With PBEsol, we obtain for rhombohedral CrLaO3 (space group R-3c) (ε_[0001] = +1.5%, uniaxial) a maximum spin magnetic moment on a single atom of 2.534 Bohr magnetons, a ΔE vs. the undeformed cell of 1.686 meV/atom and a uniaxial stress σ (positive in tension) of 3.326 GPa. In the lab, unstrained CrLaO3 (Pnma) shows an ordered moment of 2.49 μB (powder, for Cr, neutron diffraction).

With PBE, we obtain for tetragonal Pb2SbTaO6 (space group P4/mmm) (at 8 GPa) an electronic density of states near the Fermi level (within about 0.2 eV) of 0.213 states/eV per atom.

With PBE+D3(BJ), we obtain for trigonal Sn2SSe3 (space group P3m1) (+2% equibiaxial strain in (0001)) an ε⊥ (normal to the (0001) plane) of -2.369 %.

With rev-vdW-DF2, we obtain for MoReSe4 (space group R3m) (on the lattice of MoReS4) a theoretical band gap of 0.0 eV.